When cubic BAs is calculated with CHGNet 0.3.0 (machine-learned potential), the mean atomic volume is 14 A^3/atom. When it is measured, the volume is 13.63 Å³/atom (diffraction).
When ordered In₀.₅Ga₀.₅P₀.₇₅As₀.₂₅ in R3m is calculated with PET-OMat-S (machine-learned potential), the ΔE_f is -0.3 eV/atom.
We ran EAM (force field) on Pd in Fm-3m and found that its K_0 is 195 GPa. In experiments on it, the bulk modulus is 189 GPa (fcc).
When C2 Cr1 Ti1 in R-3m (ε_biax = +1.6% in the (11-20) plane) is calculated with r2SCAN, the density of states N(E) averaged over approximately E_F ± 0.2 eV is 0.439 states/eV per atom and the average electron speed at the Fermi level is 3.109 10⁵ m/s.
We ran vdW-DF2 on Ba3 O9 Ti2 Zr1 in P4mm (at 15 gigapascals) and found that its computed energy gap is 2.0 eV.
We ran PET-OMat-S (machine-learned potential) on Al1 In2 P3 in Cc and found that its ΔE_f is -0.4 eV/atom.
We ran r2SCAN on ordered Si₀.₂₅Ge₁.₇₅Mo in Pm ((001)-plane biaxial strain: +1%, cell clamped out of plane) and found that its density of states N(E) averaged over approximately E_F ± 0.4 eV is 0.122 states/eV per atom, its energy relative to the unstrained structure is 3.868 meV per atom and its avg. in-plane stress (+ = tension) is 3.929 GPa.
We ran r2SCAN+rVV10 on D019 Ti3Ga in P63/mmc (+1.5% uniaxial strain along [11-20], other dimensions held) and found that its energy relative to the unstrained structure is 2.105 meV per atom and its σ (uniaxial, tension positive) is 2.819 GPa.
When Fe2Co3Ni3 in P-4m2 is calculated with PBEsol (remark: doubtful: it includes the strain energy of another functional's geometry), the ΔE_f is 0.0 eV/atom.
When NbN in Fm-3m (on the lattice of ZrN) is calculated with SevenNet-l3i5 (machine-learned potential), the K_0 is 217 GPa. Measurements on NbN (Fm-3m) find a bulk modulus of 319 GPa (on a polycrystal).
We ran PBE on C1 Ge1 Si2 in P6₃mc (ε_biax = +4.5% in the (0001) plane) and found that its mean atomic volume is 17 A^3/atom.
We ran PBE+U on MgTiO3 in Pm-3m and found that its mean atomic volume is 11 A^3/atom. In the lab, MgTiO3 (R-3) shows a volume of 10.25 Å³/atom (diffraction).
We ran PW91 on a sheet of MgGeI4 and found that its EA is 3.3 eV.
When rock-salt LaP (at the lattice parameters of LaSe) is calculated with PET-MAD-S 1.6 (machine-learned potential) (remark: without LO-TO splitting), the highest-frequency Γ mode without LO–TO splitting is 169 cm⁻¹.
When Mo2SeTe3 in Pm (+2% biaxial strain in the (001) plane) is calculated with r2SCAN+D3(BJ), the mean atomic volume is 25 A^3/atom.
We ran LDA on ScGe2SbSe5 in P3m1 and found that its direction-averaged hole mass m_h (harmonic mean) is 0.723 mₑ.